First-principles data

[r2SCAN] Pd8Ge in No. 139: theoretical band gap = 0.0 eV
[DD-r2SCANH with spin-orbit coupling] In4GaN5 in P21: theoretical band gap = 0.9 eV [experiment: Ga0.2In0.8N (alloy, P63mc): band gap 0.98 eV (film, 10 K, photoluminescence)]
[DD-RSH-CAM with spin-orbit coupling] Zn2GaTaN4 in No. 31: theoretical band gap = 4.2 eV
[an optimally tuned hybrid with spin-orbit coupling] BeZn2P2 in No. 137: theoretical band gap = 1.6 eV
[r2SCAN] BaLaFe2O5 in No. 123: theoretical band gap = 0.6 eV
[r2SCAN] TiTa8V in No. 166: theoretical band gap = 0.0 eV
[HSE06] InGaN2 in No. 33: theoretical band gap = 1.8 eV [experiment: In0.5Ga0.5N (alloy, wurtzite, P63mc): band gap 1.75 eV (film, 295 K, optical absorption)]
[HSE06] Na3CuTa4O12 in No. 6: theoretical band gap = 2.3 eV
[r2SCAN] YIr2Si2 in No. 129: theoretical band gap = 0.0 eV [experiment: band gap 0 eV (a metal, no gap)]
[HSE06] Al2Si3C4O in No. 4: theoretical band gap = 3.5 eV
[G0W0 with spin-orbit coupling] Bi2Mg4O9 in No. 165: theoretical band gap = 3.4 eV
[DD-r2SCANH with spin-orbit coupling] tetragonal hafnium dioxide: theoretical band gap = 7.2 eV [experiment: HfO2 (phase not stated): band gap 5.8 eV]
[r2SCAN] LaReN2 in No. 123: theoretical band gap = 0.0 eV
[HSE06] SiO2 (silicon dioxide) in No. 33: theoretical band gap = 7.6 eV [experiment: SiO2 (phase not stated): band gap 9.0 eV (indirect)]
[r2SCAN+rVV10] HfOS (hafnium oxysulfide) in No. 198: theoretical band gap = 3.2 eV
[HSE06] AlTaO4 (aluminium tantalate) in No. 13: theoretical band gap = 5.3 eV